DFT results

Task: estimate the DFT-LDA result for CdAsP (I212121).
Answer: V/N 23 Å³ per atom

Q: What does PET-MAD-S 1.6 (machine-learned potential) give for Cs₂ThSnS₄ (P2/m)?
A: The K0 is 36 GPa.

Q: What does HSE06 hybrid DFT give for ordered AlSb₀.₅As₀.₅ (P4̄m2) (SL with (m, n) = (4, 4))?
A: The calculated bandgap energy is 1.5 eV.

Task: estimate the r2SCAN meta-GGA result for CaMgZn₂Al (I4̄m2).
Answer: electronic DOS in a window of about ±0.2 eV centered on the Fermi energy 0.461 states/eV per atom

Q: What does vdW-DF-cx give for LaYIr₄ (F4̄3m) (remark: doubtful: it includes the strain energy of another functional's geometry)?
A: The E_f is -0.7 eV per atom.

Q: What does PBEsol+D3(BJ) give for BCl3 (P63/m) (at 4 GPa)?
A: The V/N is 19 Å³ per atom.
In the lab, BCl3 (P63/m) at ambient pressure shows a volume of 26.21 Å³/atom (diffraction).

Task: estimate the MVS result for Ca₂AgAu (Amm2).
Answer: electronic DOS in a window of about ±0.2 eV centered on the Fermi energy 0.580 states/eV per atom and mean magnitude of the group velocity on the Fermi surface 5.418 10⁵ m/s

Q: What does r2SCAN+rVV10 give for TiNb₂Mn₃ (P4/mmm) (under uniaxial strain of +1% in the [100] direction, other dimensions fixed)?
A: The total magnetic moment per atom is 0.1 Bohr magnetons per atom.

Task: estimate the GW (G₀W₀@r2SCAN) result for K₂PdS₃ (C2/m).
Answer: calculated bandgap energy 1.6 eV

Task: estimate the r2SCAN meta-GGA result for ZrMn₃CoCu (R3m) (remark: doubtful: it relaxed to a cell whose proportions differ from the given one's by over 8%).
Answer: E_f 0.0 eV per atom

Task: estimate the DFT (PBEsol) result for HfSe (P63/mmc) (on the lattice of TiSe) (remark: without LO-TO splitting).
Answer: highest optical phonon frequency at Γ 282 cm-1

Task: estimate the DFT (PBEsol) result for HgTl2PbCl4 (C2/m) (-3% biaxial strain in the (100) plane).
Answer: softest optical mode frequency at q = 0 (negative if unstable) 20.24 cm-1, average electronic part of the relative permittivity 5.500 and polarization-averaged long-wavelength refractive index 2.345